1. Be₄Na₄As₃P in Imm2: HSE06 hybrid DFT calculated energy band gap 1.89 eV
2. SnSc₂ in P6₃/mmc: vdW-DF-cx calculated energy band gap 0.00 eV
3. Pb₂NH in P3̄m1: HISS+SOC calculated energy band gap 0.00 eV
4. Zn₃PbSSe₃ in Pmm2: HSE06 hybrid DFT calculated energy band gap 1.42 eV
5. Ga₅P₂AsSb₂ in I4̄m2: HSE06 hybrid DFT calculated energy band gap 1.02 eV
6. YCuTe₂ in R3m: HSE06 hybrid DFT calculated energy band gap 1.01 eV [observed: YCuTe2 (low-temperature trigonal, P-3m1): band gap = 0.6 eV (ceramic)]
7. CoYLa in Immm: r²SCAN-L calculated energy band gap 0.00 eV
8. Sc4Ir2Pt in R-3m: HSE06 hybrid DFT calculated energy band gap 0.00 eV
9. HfSn2SiO8 in Cmm2: DD-PBE0 calculated energy band gap 4.36 eV
10. W₂HfTiN₄ in Pmm2: HSE06 hybrid DFT calculated energy band gap 0.00 eV
11. Mn₃Nb₂Ti in P4/mmm, -1% uniaxial strain along [100]: PBEsol+DMFT calculated energy band gap 0.00 eV
12. Al₄NP₂As in P4̄m2, on the lattice of Ga4NP2As: SCAN0 calculated energy band gap 2.49 eV